DFT results

Calculations on K2Ag(CN)2 (P-1) with HSE06 yield a theoretical energy band gap of 3.09 eV.
With r²SCAN+rVV10, we obtain for Eu(PF6)Br (R3m) a formation energy per atom of -2.99 eV atom⁻¹.
Calculations on Hg2TaBr6 (P-1) with HSE06 yield a theoretical smallest direct gap of 1.76 eV.
With r²SCAN+U, we obtain for CrVMo2O6 (P1) a crystal density of 5.92 g cm⁻³ and a signed distance to the hull of all other phases (positive above) of 25 meV/atom.
With r²SCAN+rVV10, we obtain for CrSbSe3 (Pnma) a crystal density of 5.80 g cm⁻³, a signed distance to the hull of all other phases (positive above) of -24 meV/atom and an energy of cohesion of 3.52 eV atom⁻¹.
Calculations on B4P2O11 (Cm) with r2SCAN yield an ion-clamped dielectric constant (r²SCAN) of 1.99.
Calculations on FeNiSi (Pnma) with r2SCAN yield a crystal density of 6.93 g cm⁻³, a signed distance to the hull of all other phases (positive above) of 24 meV/atom, an energy of cohesion of 5.02 eV atom⁻¹ and a N(EF) of 0.33 per eV per atom.
Calculations on BaCrS2 (Cmcm) with PBE yield a theoretical smallest direct gap of 0.75 eV.
Calculations on CuAcOS (P4/nmm) with HSE06 yield a theoretical smallest direct gap of 2.82 eV.
Calculations on CsScCl3 (P63/mmc) with r²SCAN+rVV10 yield a formation energy per atom of -2.35 eV atom⁻¹.
Calculations on InAl2Cl5F2 (C2/m) with r²SCAN+rVV10 yield an elastic shear modulus of 19 GPa and a Young modulus of 45 GPa.
Calculations on MgMnBi2 (P-3m1) with r2SCAN yield a total magnetic moment per atom of 0.86 μB per atom.
Calculations on LuBiCl6 (P312) with HSE06 yield a total magnetic moment per atom of 0.00 μB per atom.
Calculations on Ra4AcSbPo4 (I4/m) with r²SCAN+rVV10 yield a formation energy per atom of -1.64 eV atom⁻¹.
Calculations on hexagonal cobalt(II) oxide with HSE06 yield a cell volume per atom of 11.9 Å³ per atom. As measured, CoO (Fm-3m) has a volume of 9.68 Å³/atom (diffraction).
Calculations on CaBeH4 (I41/amd) with HSE06 yield a theoretical energy band gap of 4.99 eV.